Computed values

| Crystal | Symmetry | Case | Method | Remark | Result | lab value |
|---|---|---|---|---|---|---|
| GdNbO4 | I41/a | +1.2% biaxial strain in the (001) plane | DFT (PBEsol) | - | maximum local spin moment 6.785 μB; ΔE vs. the undeformed cell 3.140 meV atom⁻¹; mean in-plane stress σ∥ (positive = tensile) 3.595 GPa | - |
| CrFBr2 | Immm | - | TM | - | maximum local spin moment 2.873 μB | - |
| CeK3Sb2S8 | P2_1/c | - | PBEsol+SOC | - | maximum local spin moment 0.814 μB; magnitude of the largest atomic orbital magnetic moment 0.764 μB | - |
| MnPbLi2Cl6 | P-1 | spiral order, spins rotating in 120° steps | r2SCAN meta-GGA | - | maximum local spin moment 4.440 μB; E − E(FM start) -1.389 meV per Mn atom | - |
| IrBaK2O4 | I-4m2 | biaxially strained by -2% in the (001) plane | M06-SX | - | maximum local spin moment 1.834 μB | - |
| Ba3IrO6 | C2/m | +2.4% biaxial strain in the (010) plane, other dimensions held | DFT (PBEsol) | doubtful: two programs disagree under PBEsol | maximum local spin moment 1.518 μB; ΔE vs. the undeformed cell 11.37 meV atom⁻¹ | - |
| RuLaSbO6 | P312 | - | PBE0 | - | maximum local spin moment 1.577 μB | - |
| NbTi2ScO7 | Cmcm | constrained to the Lu2ScNbO7 lattice | HSE06 hybrid DFT | - | maximum local spin moment 0.875 μB | - |
| C6H12CuN2O8 | P-1 | - | HSE06+D3(BJ) | - | maximum local spin moment 0.762 μB | - |
| TaFePb2O6 | Pmm2 | - | HSE06 hybrid DFT | not the ground state | maximum local spin moment 4.223 μB | TaFePb2O6 (alloy, R3m): ordered moment 3.08 μB (for Fe, 10 K, neutron powder diffraction) |
| FeCuO3 | R-3 | - | r2SCAN meta-GGA | - | maximum local spin moment 2.223 μB | - |
| Mn2BaF6 | P-31m | - | HSE06 hybrid DFT | - | maximum local spin moment 4.646 μB | - |
| CoZnSe2 | P-4m2 | - | TASK | - | maximum local spin moment 2.374 μB | - |
| Ta2Co3NiSi4 | P-4m2 | - | PBEsol+SOC | - | maximum local spin moment 0.375 μB; magnitude of the largest atomic orbital magnetic moment 0.031 μB | - |
| RhRb3O4 | I4/mmm | constrained to the Cs3RhO4 lattice | r2SCAN meta-GGA | - | maximum local spin moment 0.935 μB | - |
| C8H28F6N2O4V2 | P-1 | 0.5 GPa | DD-r2SCANH | - | maximum local spin moment 1.101 μB | - |
| K2MnBr4 | I4/mmm | on the lattice of Rb2MnBr4 | DFT-LDA | - | maximum local spin moment 4.290 μB | - |
| OsCl4 | Cmmm | - | DFT-LDA | - | maximum local spin moment 1.126 μB | - |
| ZrCoF6 | I4/m | - | TASK | - | maximum local spin moment 2.825 μB | - |
| CrAg2S2F | P-3m1 | two-up, two-down spin sequence | LDA+U | - | maximum local spin moment 2.941 μB; E − E(FM start) 51.23 meV per Cr atom | - |
| FeSc2CaSe6 | R-3 | - | sX-LDA | - | maximum local spin moment 4.322 μB | - |
| In2CoSc3 | P4/mmm | 5 GPa | r2SCAN meta-GGA | doubtful | maximum local spin moment 1.344 μB | - |
| VHf3N | Pm-3m | constrained to the Hf3TaN lattice | HSE06 hybrid DFT | - | maximum local spin moment 2.166 μB | - |
| Zr2ZnFeO6 | R3 | - | HSE06 hybrid DFT | - | maximum local spin moment 3.697 μB | - |